| formula | symmetry | case | theory | remark | top optical phonon [cm-1] | experiment |
|---|---|---|---|---|---|---|
| ZrSn3S6Se2 | Cm | - | MACE-MPA-0 (machine-learned potential) | without LO-TO splitting | 306 | - |
| In3Ga3N4Sb2 | Cm | - | PET-MAD-S 1.6+D3(BJ) (machine-learned potential) | without LO-TO splitting | 619 | - |
| tetragonal TiRu2Al | P4/mmm | ε_[001] = +3%, uniaxial | GGA-PBEsol | without LO-TO splitting | 335 | - |
| tiemannite (mercury selenide) | - | +4.5% biaxial strain in (001), no Poisson relaxation | r²SCAN | without LO-TO splitting | 90 | unstrained HgSe (F-43m): highest zone-centre phonon 132 cm⁻¹ (far-infrared reflectivity) |
| tetragonal CsRbClI | P4mm | - | MACE-MPA-0 (machine-learned potential) | without LO-TO splitting | 94 | - |
| orthorhombic Sn3Si5 | Amm2 | - | GFN1-xTB (tight binding) | without LO-TO splitting | 466 | - |
| rhombohedral GaBP2 | R3m | - | GGA-PBEsol | without LO-TO splitting | 722 | - |
| AgBiPCl | - | isolated sheet, +1% in-plane biaxial strain | LDA | without LO-TO splitting | 296 | - |
| Sb2S3 (antimony trisulfide) | - | isolated sheet, -0.5% in-plane biaxial strain | PBEsol+D3 | without LO-TO splitting | 299 | - |
| Zr2Ni | I4/mcm | - | MACE-MPA-0 (machine-learned potential) | without LO-TO splitting | 174 | - |
| InBN2 | P3m1 | - | r²SCAN | without LO-TO splitting | 1148 | - |
| high quartz (silica) | - | - | rigid-ion Morse (force field) | without LO-TO splitting | 1077 | SiO2 (rutile (stishovite), P42/mnm): highest zone-centre phonon 967 cm⁻¹ (Raman scattering) |